Computed values

[r²SCAN+rVV10] Ca2Pt5Be4 (Fmmm): work of adhesion to Cu(111) by r2SCAN+rVV10 = 3.03 J/m², wetting ratio with Cu(111) by r2SCAN+rVV10 = 0.81
[r²SCAN+rVV10] film of Ru (0001) on TaN (110) (rock salt structure): spacing = 2.04 Å
[r²SCAN+rVV10 with HSE06 band edges] Pm-3m KTaO3 (100) on F-43m ZnSe (100), fit 2: valence offset (film less substrate) = -1.03 eV, conduction offset (film less substrate) = 0.0549 eV
[r²SCAN+rVV10 with HSE06 band edges] F-43m AlSb (110) on C2/c Ta2O5 (100): valence offset (film less substrate) = 4.07 eV, conduction offset (film less substrate) = 0.934 eV
[r²SCAN+rVV10 with HSE06 band edges] Fm-3m BaSe (100) on F-43m ScNiSb (110): valence offset (film less substrate) = -2.54 eV, conduction offset (film less substrate) = -0.235 eV
[r²SCAN+rVV10 with HSE06 band edges] 1L MoSSe (S side down)/TiN (100) (remark: this method failed a lab check: a barrier's change between two contacts, against spectra): electron barrier = 0.135 eV, hole barrier = 1.81 eV
[HSE06+SOC] In0.3125Ga0.6875As0.6875P0.3125/AlAs0.8125P0.1875 on GaAs(001): electron barrier from the first layer into the second = 0.115 eV, hole barrier from the first layer into the second = 0.600 eV, calculated first layer's gap = 1.24 eV, calculated second layer's gap = 1.96 eV
[r2SCAN] thortveitite-type In2Ge2O7 (C2/m): volume = 13 Å³ per atom [experiment: volume 12.54 Å³/atom (diffraction)]
[r²SCAN+rVV10] Fm-3m BaSe (100)/P-3m1 BaMg2Sb2 (10-11) interface: work of separation = 0.717 J/m², shortest distance across = 2.68 Å, interface dipole = -0.761 eV
[r²SCAN+rVV10] Pm-3m NdCd (110)/R-3m Sb2Te3 (0001) interface (remark: this method failed a lab check: work of separation): work of separation = 1.51 J/m²
[r²SCAN+rVV10] Fm-3m ZrN (100)/I4/m Nb5Se4 (110) interface: work of separation = 1.55 J/m², shortest distance across = 2.34 Å, contact potential = -1.59 eV
[r²SCAN+rVV10] Pnnm CrB4(100) on Pm-3m FeCo(110): work of separation = 5.07 J/m², shortest distance across = 1.94 Å, contact potential = -0.228 eV